{"formula": "beta-Cu₂BaS₂", "case": "-1.5% equibiaxial strain in (001)", "expt.": "unstrained Cu2BaS2 (phase not stated): band gap 2.3 eV", "xc": "PBE+D4", "theoretical electronic band gap [eV]": 0.27}
{"formula": "Al₃N₂As", "sg": "P3m1, No. 156", "xc": "DFT-LDA", "theoretical electronic band gap [eV]": 0.00}
{"formula": "VTi₃CN₃", "sg": "P4mm, No. 99", "xc": "r2SCAN+SOC", "theoretical electronic band gap [eV]": 0.00}
{"formula": "NbTa₂TiGe₄", "sg": "I4̄m2, No. 119", "xc": "DFT (PBEsol)", "theoretical electronic band gap [eV]": 0.00}
{"formula": "RuIr", "sg": "P-6m2", "xc": "vdW-DF-cx", "theoretical electronic band gap [eV]": 0.00}
{"formula": "2H-SnS2", "sg": "P-3m1", "case": "+0.8% biaxial strain in the (0001) plane", "expt.": "unstrained SnS2 (P-3m1): band gap 2.34 eV (indirect absorption edge at 5-300 K)", "xc": "DFT-LDA", "theoretical electronic band gap [eV]": 0.94}
{"formula": "LaCd2Ge2", "sg": "P-3m1", "xc": "DFT (r2SCAN)", "theoretical electronic band gap [eV]": 0.00}
{"formula": "ZnTe", "sg": "F-43m", "case": "+0.8% biaxial strain in the (001) plane", "expt.": "unstrained ZnTe (F-43m): band gap 2.26 eV", "xc": "HSE06@PBE", "theoretical electronic band gap [eV]": 2.15}
{"formula": "rutile SnO₂", "sg": "P4₂/mnm, No. 136", "expt.": "band gap 3.6 eV (tetragonal)", "xc": "HSE06@PBE", "theoretical electronic band gap [eV]": 2.72}
{"formula": "SrK₂C₂O₆", "sg": "R3̄m, No. 166", "xc": "DFT (PBEsol)", "theoretical electronic band gap [eV]": 3.93}
{"formula": "ZnCsCl₃", "sg": "Pm3̄m, No. 221", "xc": "GW (G0W0@PBE)", "theoretical electronic band gap [eV]": 3.04}
{"formula": "ordered GaP₀.₅Sb₀.₅", "sg": "P3m1, No. 156", "case": "in the Ga₂PAs lattice", "xc": "DFT (PBE)", "theoretical electronic band gap [eV]": 0.00}
{"formula": "AlB2-type TaB2", "sg": "P6/mmm", "expt.": "band gap 0 eV (metallic, no gap)", "xc": "LAK", "theoretical electronic band gap [eV]": 0.00}
{"formula": "half-Heusler NiHfSi", "case": "under 4 GPa", "xc": "hybrid DFT (HSE06)", "theoretical electronic band gap [eV]": 0.96}
{"formula": "rhombohedral GeTe", "case": "under 1 GPa", "expt.": "GeTe (R3m) at ambient pressure: optical gap 0.8 eV (crystalline, approximate absorption edge, probably Burstein-shifted above the true gap)", "xc": "PW91", "theoretical electronic band gap [eV]": 0.49}
{"formula": "TlBr", "sg": "Fm-3m", "case": "on the lattice of TlCl", "expt.": "unstrained TlBr (Pm-3m): band gap 2.66 eV (indirect)", "xc": "PBE0", "theoretical electronic band gap [eV]": 2.70}